RS-DDH predicts that Ge2H4O2SSe (Pc, No. 7) (at 3 GPa) has a calculated minimum direct energy gap of 4.401 eV.

DD-RSH-CAM predicts that C7H7BrN2S (P-1, No. 2) (at 2 GPa) has a calculated minimum direct energy gap of 5.615 eV.

rVV10 gives RhC4N2H4Br2 (Cmmm, No. 65) a lowest optical-branch frequency at the BZ center (negative for an imaginary mode) of -29.80 cm^-1.

PBEsol predicts that BaHfAs2O8 (P-3m1, No. 164) has a direction-averaged hole mass m_h (harmonic mean) of 1.936 m0 and a median optical transition energy E_med of 9.125 eV.

Measurements on unstrained ZnO (P63mc) find a volume of 11.90 Å³/atom (293 K, diffraction). PET-OMat-S (machine-learned potential) predicts that B1 zinc(II) oxide (-1.5% uniaxial strain along [001]) has an atomic volume of 10 A^3/atom.

r2SCAN predicts that Sn2GeSeTe2 (P3m1, No. 156) has a direction-averaged hole mass m_h (harmonic mean) of 0.225 m0.

PBEsol gives Ta2WMo6 (C2/m, No. 12) (-1% uniaxial strain along [001]) a calculated energy gap of 0.0 eV.

HSE06 gives AlMo (C2/m) a density of electronic states g(E) within roughly 0.4 eV on either side of the Fermi level of 0.436 states/eV per atom.

PBEsol gives IrAg2Ni (I4/mmm, No. 139) a net magnetization of 0.2 μB/atom.

HSE06 gives barium chromate(V) (Ba3Cr2O8) (R-3m, No. 166) (+2.25% biaxial strain in the (10-10) plane, other dimensions held) a net magnetization of 0.2 μB/atom.

r2SCAN predicts that Hf3TaC4 (Pm-3m) has a density of electronic states g(E) within roughly 0.2 eV on either side of the Fermi level of 0.161 states/eV per atom, a Voigt–Reuss–Hill shear modulus of 212.8 GPa, an isotropic Young's modulus in the Voigt–Reuss–Hill (VRH) scheme of 508.3 GPa, a c11 of 577.7 GPa, a c12 of 126.6 GPa and a c44 of 204.8 GPa.

Experimentally, ZrTiO4 (Pbcn) has a formation enthalpy of -2024.1 kJ/mol (298 K). r2SCAN+rVV10 predicts that ordered Zr0.5Ti0.5O2 (Pmmm, No. 47) (remark: doubtful: it includes the strain energy of another functional's geometry) has an E_form of -3.5 eV atom⁻¹.

HSE06+D3 predicts that HfOI2 (R3m, No. 160) (at 1.5 GPa) has a volume strain ε_V of -4.880 %.

HSE06 gives L12-ordered CoPt3 (+2% biaxial strain in the (110) plane) a calculated energy gap of 0.0 eV.

LDA (VWN) predicts that TaMoCo4Al2 (P4/mmm, No. 123) has a density of electronic states g(E) within roughly 0.2 eV on either side of the Fermi level of 0.917 states/eV per atom, a spin polarization ratio near the Fermi energy of -28.93 % and a largest on-site spin moment of 0.852 μB.

PBEsol predicts that CaGe3Te4 (Pm) has an atomic volume of 27 A^3/atom.